| crystal | space group | case | experimental value | method | cell volume per atom [Å^3/atom] |
|---|---|---|---|---|---|
| NaH4N3C3O4 | P-1, No. 2 | +2% uniaxial strain along [001] | unstrained NaH4N3C3O4 (P-1): volume = 9.97 Å³/atom (296 K, diffraction) | PBE+D3(BJ) | 9.9 |